Computed values

## Mn6Ga2SnSi3 (#65)
r²SCAN results
remark: doubtful: it relaxed to a cell whose proportions differ from the given one's by over 8%
volume: 14 Å³ per atom

## ZrIrCu (#63)
r2SCAN+D3(BJ)-ATM+SOC results
volume: 16 Å³ per atom

## Cd3HgSb4As4 (#160), under biaxial strain of +4.5% in the (0001) plane
r2SCAN-L results
volume: 29 Å³ per atom

## Co4Ni4AsP3 (I4mm)
MACE-MPA-0 (machine-learned potential) results
volume: 12 Å³ per atom

## CuBi2CrO6 (C2/m)
GGA-PBEsol results
remark: doubtful
volume: 12 Å³ per atom

## Ba3OSe2 (#164)
SevenNet-0 (machine-learned potential) results
volume: 31 Å³ per atom

## Y5Si2O12 (C2/m)
SevenNet-0 (machine-learned potential) results
volume: 13 Å³ per atom

## MgRuSi2O6 (#12)
HSE03 results
volume: 11 Å³ per atom

## CsRb2Na3Bi2 (#166)
r²SCAN results
volume: 46 Å³ per atom

## AlTe (#160), P = 2 GPa
rev-vdW-DF2 results
volume: 29 Å³ per atom

## LiScPt (P21/m)
HISS+SOC results
volume: 17 Å³ per atom

## L12 MnPt3 (Pm-3m), +0.8% biaxial strain in the (110) plane
PET-OMat-S (machine-learned potential) results
volume: 15 Å³ per atom
experimental value: unstrained MnPt3 (Pm-3m): volume 14.80 Å³/atom (diffraction)

## Sc3Ru2Si (#123)
HSE results
volume: 17 Å³ per atom

## Pb2ZnSSe2 (#44)
MACE-MPA-0 (machine-learned potential) results
volume: 25 Å³ per atom

## Ge9Si (I-4)
GGA-PBEsol results
volume: 23 Å³ per atom

## RbZnSb (#187)
PET-MAD-S 1.6 (machine-learned potential) results
volume: 33 Å³ per atom